DFT results

[GGA-PBEsol] CrIr3 (P63/mmc): heat of formation = -0.2 eV per atom
[DFT-LDA] tetragonal Sn3 Te1 (P4/mmm, tetragonal), (110)-oriented surface, 9.2 Å thick film (remark: doubtful): DOS within ~0.2 eV of EF = 0.533 states/eV per atom
[GGA-PBEsol] trigonal Al4 Mo3 N4 Ti5 (P3m1, trigonal): DOS within ~0.4 eV of EF = 0.538 states/eV per atom
[r2SCAN+D3(BJ)-ATM] orthorhombic Al1 Ga3 N4 (Pmm2, orthorhombic): calculated largest energy gap near the Fermi level = 2.766 eV, calculated gap between the highest occupied and lowest unoccupied levels = 2.766 eV; vs experiment: Al1 Ga3 N4 (alloy, P63mc): band gap 3.95 eV (film, 106 nm, 300 K, spectroscopic ellipsometry)
[DFT-LDA] tetragonal Ag2 Be1 I4 (I-42m, tetragonal), (101)-oriented surface, 5.6 Å thick film (remark: doubtful: it includes the strain energy of another functional's geometry): E_surf = 0.2 J m⁻²
[MS1] orthorhombic Cs1 Cu1 Se4 (P212121, orthorhombic), neutral v_Cs defect, supercell of 48 atoms (remark: doubtful): calculated largest energy gap near the Fermi level = 0.769 eV
[DFT-LDA] monoclinic Se10 Sn2 Ti2 Zr1 (C2/m, monoclinic), freestanding sheet, 1 monolayer (remark: doubtful: the gap is so narrow that the bands may be crossed or inverted): calculated electronic band gap = 0.1 eV
[r2SCAN meta-GGA] ZnB2C8N8, neutral C-on-N antisite (site 2 of 2) in a sheet, 19-atom cell: calculated largest energy gap near the Fermi level = 3.980 eV, calculated gap between the highest occupied and lowest unoccupied levels = 0.991 eV
[r2SCAN meta-GGA] hexagonal Ge6 Ni6 V1 (P6/mmm, hexagonal), (10-11)-oriented surface, 11.3 Å thick film: calculated electronic band gap = 0.0 eV
[r2SCAN+rVV10] tetragonal Co1 Ni4 Pt4 (I4/mmm, tetragonal) (remark: doubtful: it includes the strain energy of another functional's geometry): heat of formation = -0.1 eV per atom
[HSE06 hybrid DFT] CaF2-type PtAl2, (311)-oriented surface, 10.7 Å thick film (remark: doubtful): DOS within ~0.2 eV of EF = 0.418 states/eV per atom
[r2SCAN meta-GGA] tetragonal Cu1 Nb2 (I4/mcm, tetragonal), (101)-oriented surface, 9.5 Å thick film: WF = 4.1 eV
[HSE06 hybrid DFT] monoclinic Br4 Cs2 F2 Ta1 (C2/m, monoclinic), neutral Ta_i defect, supercell of 36 atoms: DOS within ~0.4 eV of EF = 0.235 states/eV per atom
[rev-vdW-DF2] HfTaC2 (R-3m): DOS within ~0.4 eV of EF = 0.268 states/eV per atom
[r2SCAN meta-GGA] tetragonal Ga3 Rh2 Ru1 (P4/mmm, tetragonal): heat of formation = -0.6 eV per atom
[GGA-PBEsol] monoclinic C9 Ge5 Si2 (Pm, monoclinic), neutral v_C defect (site 8 of 9), supercell of 32 atoms: greatest distance moved by any host atom = 0.410 Å
[HSE06 hybrid DFT] rhombohedral Br3 K1 (R-3m, rhombohedral), Te_Br defect (2-fold site), 1-in-24 replacement (remark: doubtful: the run may have ended in a false, metastable or unconverged electronic or spin state): energy of substitution = 1.0 eV
[vdW-DF-cx] tetragonal Pt4 V1 (I4/m, tetragonal), (101)-oriented surface, 9.8 Å thick film (remark: doubtful: it includes the strain energy of another functional's geometry): E_surf = 2.8 J m⁻²
[HSE06 hybrid DFT] monoclinic As3 Bi1 Se6 (P21/m, monoclinic), (010)-oriented surface, 7.7 Å thick film: electron affinity = 4.5 eV
[r2SCAN+D3(BJ)] monoclinic Nb2 S2 Se4 W1 (Cm, monoclinic): heat of formation = -0.9 eV per atom
[r2SCAN meta-GGA] PtPd3Bi8 (R-3), Ge substituting for Bi (next to 1 Bi and 3 Pd), 1 in 16: DOS within ~0.4 eV of EF = 0.439 states/eV per atom
[MACE-MPA-0 (machine-learned potential)] cubic Ce1 In4 La3 Pt16 (P-43m, cubic): volume per atom = 19 Å^3/atom
[r2SCAN meta-GGA] orthorhombic As4 Au1 Cu3 La2 (C222, orthorhombic), Pd_Cu defect (4-fold site), 1-in-9 replacement: DOS within ~0.4 eV of EF = 0.216 states/eV per atom
[MS-B86bl] tetragonal Al1 La2 O1 Sr1 (P4/mmm, tetragonal), neutral v_La defect, supercell of 30 atoms: DOS within ~0.4 eV of EF = 0.525 states/eV per atom